- N3OSc2Ta (Immm): MACE-MPA-0 (machine-learned potential) E_f -1.55 eV/atom
- Fe3MnNi3Pd (Imm2): DFT-PBEsol magnetic moment per atom 1.60 μB per atom
- Au3GaMn (P21/m): DFT-HSE06 cell volume per atom 16.9 Å³/atom
- Cl2O (I41/amd), at 2 GPa: HSE06+D3 volumetric change -18.92 %
- GaPtV (Cmcm), -1.5% uniaxial strain along [010]: MACE-MPA-0 (machine-learned potential) E_strained − E_unstrained 1.573 meV atom⁻¹, stress along the uniaxial loading direction (positive for tension) -2.450 GPa
- hcp Fe, +3.6% shear strain between [11-20] and [1-100]: DFT-r2SCAN near-Fermi-level density of states (DOS, window half-width ≈ 0.2 eV) 1.150 states/eV per atom, Fermi velocity averaged over the Fermi surface 3.728 10⁵ m/s, E_strained − E_unstrained 8.269 meV atom⁻¹, shearing stress 7.327 GPa
- bct Sn (I4/mmm): AM05 cell volume per atom 26.1 Å³/atom; vs experiment: volume = 29.51 Å³/atom (diffraction)
- IrSi (Pm-3m): r2SCAN+SOC near-Fermi-level density of states (DOS, window half-width ≈ 0.2 eV) 1.123 states/eV per atom
- AgCu (Pmma): DFT-r2SCAN (remark: doubtful: two programs disagree under PBEsol) n at 193 nm 1.000
- Hg4SSe2Te (I-42m): DFT-r2SCAN energy relative to the ordered P-4m2 structure 1.007 meV atom⁻¹
- Cl6MnNa2Zn (R3), on the lattice of Na2CdMnCl6: DFT-PBEsol (remark: doubtful) electron band mass 1.19 m0
- Cd3STe2 (P3m1): DFT-r2SCAN cell volume per atom 31.8 Å³/atom